First-principles data

Q: What does rev-vdW-DF2 give for 1T-GeI₂?
A: The mean atomic volume is 35.9 Å^3/atom.
In experiments on GeI2 (P-6m2), the volume is 32.94 Å³/atom (diffraction).

Task: estimate the rSCAN result for a substitutional C impurity at the N site (C_N) (next to 4 Si) in GeSi₅N₈ (No. 166) (6.25% C substitution).
Answer: theoretical largest Eg near the Fermi energy 1.440 eV and theoretical energy separation between the highest filled and lowest empty states 0.000 eV

Q: What does PBE0 give for BaCaTi2O6 (P4/mmm)?
A: The theoretical band gap is 3.95 eV.

Q: What does HSE06@PBE give for the SiO₂ (010) surface (No. 9) (4.3 Å thick film)?
A: The theoretical band gap is 7.41 eV.
In experiments on bulk SiO2 (amorphous, fused silica), the band gap is 8.9 eV.

Task: estimate the r2SCAN+D4 result for an isolated sheet of aluminum antimonide (AlSb) (No. 166) (number of layers: 2).
Answer: cleavage energy Ecl 0.41 J m⁻²

Task: estimate the PBE result for the AlBN₂ (010) surface (No. 8) (6.7 Å thick film).
Answer: theoretical band gap 1.91 eV

Task: estimate the r2SCAN+rVV10 result for an isolated sheet of tungsten molybdenum selenide (WMoSe₄) (No. 59) (number of layers: 1) (remark: doubtful: it includes the strain energy of another functional's geometry).
Answer: ΔEf -0.61 eV/atom

Q: What does PBE0@PBE give for W₂S₃Se (No. 10)?
A: The theoretical minimum direct band gap is 2.584 eV.